NbWSeTe$_3$ (space group P3m1) was studied in rVV10, where its lowest zone-center optical phonon frequency (negative if imaginary) equals 20.28 1/cm.
Within PET-OMat-S+D3(BJ) (machine-learned potential), KRb2P (space group Fm-3m) is found to have a lowest zone-center optical phonon frequency (negative if imaginary) of 76.57 1/cm.
SrAg$_2$Te$_2$ (space group I4/mmm) was studied in PET-OMAD-S (machine-learned potential), where its lowest zone-center optical phonon frequency (negative if imaginary) equals 67.28 1/cm.
Within DFT (r2SCAN), ordered Cs1.5Rb0.5LiP (space group Pm, monoclinic) (uniaxially strained by -3% along [100]) is found to have a lowest zone-center optical phonon frequency (negative if imaginary) of 37.37 1/cm, a mean clamped-ion dielectric constant of 5.450 and a long-wavelength refractive index n$_∞$ averaged over polarisation directions of 2.334.
CdBe$_3$Se$_3$Te (space group R3m) was studied in DFT (r2SCAN), where its lowest zone-center optical phonon frequency (negative if imaginary) equals 77.00 1/cm.
Within PET-OMat-S (machine-learned potential), MgGeTe$_2$ (space group R$\bar{3}$m) is found to have a lowest zone-center optical phonon frequency (negative if imaginary) of 45.66 1/cm.
Within DFT (r2SCAN), RbRaF6 (space group Pm-3) (+2% uniaxial strain along [001], other dimensions held) is found to have a lowest zone-center optical phonon frequency (negative if imaginary) of 68.39 1/cm.
Within DFT-PBEsol, Y$_2$Ge$_2$O$_7$ (space group C2/m) (under biaxial strain of +1% in the (001) plane) is found to have a lowest zone-center optical phonon frequency (negative if imaginary) of -31.88 1/cm.
Within DFT-PBEsol, Mg$_2$Pb$_3$S$_5$ (space group R$\bar{3}$m) (uniaxial [1$\bar{1}$00] strain of +1%) is found to have a lowest zone-center optical phonon frequency (negative if imaginary) of 38.89 1/cm.
Within DFT-PBEsol, W$_3$Ru (space group Immm) is found to have a lowest zone-center optical phonon frequency (negative if imaginary) of 95.91 1/cm.
Ge$_4$CuSSe$_4$ (space group R3m) was studied in MACE-MPA-0 (machine-learned potential), where its lowest zone-center optical phonon frequency (negative if imaginary) equals 13.60 1/cm.
Within DFT (r2SCAN), Lu$_3$ScSe$_3$O$_4$ (space group Amm2) (in the Lu$_3$ScS$_3$O$_4$ lattice) is found to have a lowest zone-center optical phonon frequency (negative if imaginary) of 56.62 1/cm.
CaYIr$_4$ (space group F$\bar{4}$3m) (under biaxial strain of +1% in the (001) plane) was studied in DFT (r2SCAN), where its lowest zone-center optical phonon frequency (negative if imaginary) equals 60.35 1/cm.
Mg$_3$Cu$_2$In (space group P4/mmm) was studied in hybrid DFT (HSE06) (remark: doubtful: this method may have relaxed the cell to another structure than the given one), where its lowest zone-center optical phonon frequency (negative if imaginary) equals 66.49 1/cm.
Hg3ZnTe4 (space group Pm) (-2.4% uniaxial strain along [100]) was studied in DFT-PBEsol, where its lowest zone-center optical phonon frequency (negative if imaginary) equals 14.11 1/cm.
In$_3$Al$_2$N$_2$P$_3$ (space group R3m) (uniaxial [1$\bar{1}$00] strain of -1.2%) was studied in DFT (r2SCAN), where its lowest zone-center optical phonon frequency (negative if imaginary) equals 42.57 1/cm.
cubic BAs (space group F-43m) (-1% biaxial strain in the (110) plane) was studied in DFT (r2SCAN), where its lowest zone-center optical phonon frequency (negative if imaginary) equals 704.7 1/cm, its Tr(κ$_L$)/3 at room temperature equals 1456 W/m·K and its isotopically pure lattice thermal conductivity κ$_{pure}$ at room temperature, averaged over x, y and z equals 1716 W/m·K. When unstrained BAs (F-43m) is measured, the thermal conductivity is 2400 W/(m K) (295 K, nanosecond TDTR with no transducer).
Within PET-MAD-S 1.6 (machine-learned potential), Cu3AlS4 (space group I-42m) (+1.5% uniaxial strain along [001]) is found to have a lowest zone-center optical phonon frequency (negative if imaginary) of 94.13 1/cm.
Within PET-OMat-S (machine-learned potential), KAgGeCl$_6$ (space group F$\bar{4}$3m) is found to have a lowest zone-center optical phonon frequency (negative if imaginary) of -89.01 1/cm.
SO$_2$ (space group Aea2) (under an applied pressure of 3 GPa) was studied in HSE06+D3, where its lowest zone-center optical phonon frequency (negative if imaginary) equals 76.34 1/cm.
Within hybrid DFT (HSE06), CdCu2SiS4 (space group Pmn21) is found to have a lowest zone-center optical phonon frequency (negative if imaginary) of 54.30 1/cm.
Within DFT-PBEsol, ZrVNiSi3 (space group Amm2) is found to have a lowest zone-center optical phonon frequency (negative if imaginary) of 117.0 1/cm.
MoNi4 (space group I4/m) (-3% biaxial strain in the (001) plane) was studied in hybrid DFT (HSE06), where its lowest zone-center optical phonon frequency (negative if imaginary) equals 188.6 1/cm.
Within DFT-PBEsol, TaPd$_2$ (space group Immm) (uniaxially strained by -2.25% along [001], zero transverse strain) is found to have a lowest zone-center optical phonon frequency (negative if imaginary) of 124.3 1/cm.